Computed values

At the r²SCAN level, Ho2NiAs2 (space group P63/mmc, no. 194) (remark: metallic, and in good metals electrons carry most of the heat) shows an electronic thermal conductivity by Wiedemann Franz at 300 K of 11 W/(m K), a bulk over shear modulus of 1.89, a longitudinal sound speed of 4.50 km/s, a transverse sound speed of 2.50 km/s, a mean sound speed of 2.79 km/s, a Debye temperature of 305 K and a minimum lattice thermal conductivity of 0.71 W/(m K).
According to r²SCAN, ZrRhAg2 (space group I4/mmm, no. 139) (remark: metallic, and in good metals electrons carry most of the heat) has an electronic thermal conductivity by Wiedemann Franz at 300 K of 55 W/(m K), a bulk over shear modulus of 2.69, a longitudinal sound speed of 4.77 km/s, a transverse sound speed of 2.38 km/s, a mean sound speed of 2.67 km/s, a Debye temperature of 309 K and a minimum lattice thermal conductivity of 0.80 W/(m K).
At the r²SCAN level, Zr4BN3 (space group Pm-3m) (remark: metallic, and in good metals electrons carry most of the heat) shows an electronic thermal conductivity by Wiedemann Franz at 300 K of 31 W/(m K), a bulk over shear modulus of 1.47, a longitudinal sound speed of 8.07 km/s, a transverse sound speed of 4.82 km/s, a mean sound speed of 5.33 km/s, a Debye temperature of 682 K and a minimum lattice thermal conductivity of 1.8 W/(m K).
According to r²SCAN, Sc2RuIr (space group Fm-3m, no. 225) (remark: metallic, and in good metals electrons carry most of the heat) has an electronic thermal conductivity by Wiedemann Franz at 300 K of 210 W/(m K), a bulk over shear modulus of 2.13, a longitudinal sound speed of 5.30 km/s, a transverse sound speed of 2.85 km/s, a mean sound speed of 3.18 km/s, a Debye temperature of 373 K and a minimum lattice thermal conductivity of 0.95 W/(m K).
At the r²SCAN level, Ca2RhAuN (space group P4/mmm, no. 123) (remark: metallic, and in good metals electrons carry most of the heat) shows an electronic thermal conductivity by Wiedemann Franz at 300 K of 100 W/(m K), a bulk over shear modulus of 1.92, a longitudinal sound speed of 4.64 km/s, a transverse sound speed of 2.57 km/s, a mean sound speed of 2.86 km/s, a Debye temperature of 320 K and a minimum lattice thermal conductivity of 0.77 W/(m K).
At the r²SCAN level, TbRuSi (space group Pnma, no. 62) (remark: metallic, and in good metals electrons carry most of the heat) shows an electronic thermal conductivity by Wiedemann Franz at 300 K of 9.7 W/(m K), a bulk over shear modulus of 2.47, a longitudinal sound speed of 4.89 km/s, a transverse sound speed of 2.51 km/s, a mean sound speed of 2.81 km/s, a Debye temperature of 320 K and a minimum lattice thermal conductivity of 0.81 W/(m K).
At the r²SCAN level, Pt2Cu5Au (space group I4/mmm, no. 139) (remark: metallic, and in good metals electrons carry most of the heat) shows an electronic thermal conductivity by Wiedemann Franz at 300 K of 230 W/(m K), a bulk over shear modulus of 3.14, a longitudinal sound speed of 4.35 km/s, a transverse sound speed of 2.06 km/s, a mean sound speed of 2.32 km/s, a Debye temperature of 291 K and a minimum lattice thermal conductivity of 0.84 W/(m K).
At the r²SCAN level, Sr2ZnAl3 (space group Cm, no. 8) (remark: metallic, and in good metals electrons carry most of the heat) shows an electronic thermal conductivity by Wiedemann Franz at 300 K (PBEsol) of 21 W/(m K), a bulk over shear modulus of 1.31, a longitudinal sound speed of 5.03 km/s, a transverse sound speed of 3.09 km/s, a mean sound speed of 3.41 km/s, a Debye temperature of 349 K and a minimum lattice thermal conductivity of 0.74 W/(m K).
At the r²SCAN level, HfTiNbSn (space group P4mm) (remark: metallic, and in good metals electrons carry most of the heat) shows an electronic thermal conductivity by Wiedemann Franz at 300 K of 21 W/(m K), a bulk over shear modulus of 2.33, a longitudinal sound speed of 4.62 km/s, a transverse sound speed of 2.41 km/s, a mean sound speed of 2.70 km/s, a Debye temperature of 299 K and a minimum lattice thermal conductivity of 0.73 W/(m K).
At the r²SCAN level, Sm2Pd2In (space group P4/mbm) (remark: metallic, and in good metals electrons carry most of the heat) shows an electronic thermal conductivity by Wiedemann Franz at 300 K of 19 W/(m K), a bulk over shear modulus of 2.73, a longitudinal sound speed of 3.79 km/s, a transverse sound speed of 1.88 km/s, a mean sound speed of 2.11 km/s, a Debye temperature of 221 K and a minimum lattice thermal conductivity of 0.52 W/(m K).
According to r²SCAN, AgAu5Ga (space group P4/mmm) (remark: metallic, and in good metals electrons carry most of the heat) has an electronic thermal conductivity by Wiedemann Franz at 300 K of 96 W/(m K), a bulk over shear modulus of 6.55, a longitudinal sound speed of 3.16 km/s, a transverse sound speed of 1.12 km/s, a mean sound speed of 1.28 km/s, a Debye temperature of 145 K and a minimum lattice thermal conductivity of 0.44 W/(m K).
According to r²SCAN, Zr3Cu (space group P4/mmm) (remark: metallic, and in good metals electrons carry most of the heat) has an electronic thermal conductivity by Wiedemann Franz at 300 K of 16 W/(m K), a bulk over shear modulus of 2.44, a longitudinal sound speed of 4.88 km/s, a transverse sound speed of 2.51 km/s, a mean sound speed of 2.81 km/s, a Debye temperature of 307 K and a minimum lattice thermal conductivity of 0.74 W/(m K).
At the r²SCAN level, Ag4Zn5 (space group I4/mmm, no. 139) (remark: metallic, and in good metals electrons carry most of the heat) shows an electronic thermal conductivity by Wiedemann Franz at 300 K of 130 W/(m K), a bulk over shear modulus of 4.24, a longitudinal sound speed of 3.89 km/s, a transverse sound speed of 1.65 km/s, a mean sound speed of 1.86 km/s, a Debye temperature of 223 K and a minimum lattice thermal conductivity of 0.65 W/(m K).
According to r²SCAN, W2AlSi3 (space group P4mm, no. 99) (remark: metallic, and in good metals electrons carry most of the heat) has an electronic thermal conductivity by Wiedemann Franz at 300 K of 30 W/(m K), a bulk over shear modulus of 1.37, a longitudinal sound speed of 6.67 km/s, a transverse sound speed of 4.06 km/s, a mean sound speed of 4.48 km/s, a Debye temperature of 556 K and a minimum lattice thermal conductivity of 1.4 W/(m K).
Experiment gives Mo5Si3 (I4/mcm) a Debye temperature of 619 K (tetragonal W5Si3 type, calorimetric, heat capacity). At the r²SCAN level, tetragonal pentamolybdenum trisilicide (space group I4/mcm, no. 140) (remark: metallic, and in good metals electrons carry most of the heat) shows an electronic thermal conductivity by Wiedemann Franz at 300 K of 17 W/(m K), a bulk over shear modulus of 1.96, a longitudinal sound speed of 7.24 km/s, a transverse sound speed of 3.99 km/s, a mean sound speed of 4.45 km/s, a Debye temperature of 547 K and a minimum lattice thermal conductivity of 1.4 W/(m K).
According to r²SCAN, Ni5GaAs (space group P4/mmm, no. 123) (remark: metallic, and in good metals electrons carry most of the heat) has an electronic thermal conductivity by Wiedemann Franz at 300 K of 55 W/(m K), a bulk over shear modulus of 2.23, a longitudinal sound speed of 5.89 km/s, a transverse sound speed of 3.12 km/s, a mean sound speed of 3.49 km/s, a Debye temperature of 455 K and a minimum lattice thermal conductivity of 1.3 W/(m K).
At the r2SCAN+rVV10 level, In2Te (space group P-3m1) (remark: metallic, and in good metals electrons carry most of the heat) shows an electronic thermal conductivity by Wiedemann Franz at 300 K (r2SCAN) of 22 W/(m K), a bulk over shear modulus of 1.78, a longitudinal sound speed of 2.89 km/s, a transverse sound speed of 1.64 km/s, a mean sound speed of 1.82 km/s, a Debye temperature of 174 K and a minimum lattice thermal conductivity of 0.35 W/(m K).
According to r²SCAN, NiSbTe (space group Pmn21, no. 31) (remark: metallic, and in good metals electrons carry most of the heat) has an electronic thermal conductivity by Wiedemann Franz at 300 K of 38 W/(m K), a bulk over shear modulus of 2.08, a longitudinal sound speed of 4.29 km/s, a transverse sound speed of 2.32 km/s, a mean sound speed of 2.59 km/s, a Debye temperature of 275 K and a minimum lattice thermal conductivity of 0.63 W/(m K).
According to r²SCAN, Nb4InC2P (space group P-6m2, no. 187) (remark: metallic, and in good metals electrons carry most of the heat) has an electronic thermal conductivity by Wiedemann Franz at 300 K of 24 W/(m K), a bulk over shear modulus of 1.70, a longitudinal sound speed of 6.64 km/s, a transverse sound speed of 3.81 km/s, a mean sound speed of 4.23 km/s, a Debye temperature of 514 K and a minimum lattice thermal conductivity of 1.3 W/(m K).
According to r²SCAN, Sr2Pd6As3 (space group P-62m, no. 189) (remark: metallic, and in good metals electrons carry most of the heat) has an electronic thermal conductivity by Wiedemann Franz at 300 K of 27 W/(m K), a bulk over shear modulus of 2.58, a longitudinal sound speed of 4.33 km/s, a transverse sound speed of 2.19 km/s, a mean sound speed of 2.45 km/s, a Debye temperature of 272 K and a minimum lattice thermal conductivity of 0.67 W/(m K).
According to r²SCAN, SrYRh4 (space group F-43m, no. 216) (remark: metallic, and in good metals electrons carry most of the heat) has an electronic thermal conductivity by Wiedemann Franz at 300 K of 29 W/(m K), a bulk over shear modulus of 2.72, a longitudinal sound speed of 4.87 km/s, a transverse sound speed of 2.42 km/s, a mean sound speed of 2.72 km/s, a Debye temperature of 307 K and a minimum lattice thermal conductivity of 0.78 W/(m K).
At the r²SCAN level, NiRu4Al5 (space group P4/mmm, no. 123) (remark: metallic, and in good metals electrons carry most of the heat) shows an electronic thermal conductivity by Wiedemann Franz at 300 K of 66 W/(m K), a bulk over shear modulus of 1.86, a longitudinal sound speed of 6.88 km/s, a transverse sound speed of 3.85 km/s, a mean sound speed of 4.28 km/s, a Debye temperature of 542 K and a minimum lattice thermal conductivity of 1.5 W/(m K).
According to r²SCAN, Pt3ZnB (space group R-3m, no. 166) (remark: metallic, and in good metals electrons carry most of the heat) has an electronic thermal conductivity by Wiedemann Franz at 300 K of 21 W/(m K), a bulk over shear modulus of 2.80, a longitudinal sound speed of 4.23 km/s, a transverse sound speed of 2.08 km/s, a mean sound speed of 2.33 km/s, a Debye temperature of 287 K and a minimum lattice thermal conductivity of 0.79 W/(m K).
At the r²SCAN level, ThCr2Si2 (space group I4/mmm, no. 139) (remark: metallic, and in good metals electrons carry most of the heat) shows an electronic thermal conductivity by Wiedemann Franz at 300 K (PBEsol) of 7.6 W/(m K), a bulk over shear modulus of 1.49, a longitudinal sound speed of 5.51 km/s, a transverse sound speed of 3.28 km/s, a mean sound speed of 3.63 km/s, a Debye temperature of 413 K and a minimum lattice thermal conductivity of 0.98 W/(m K).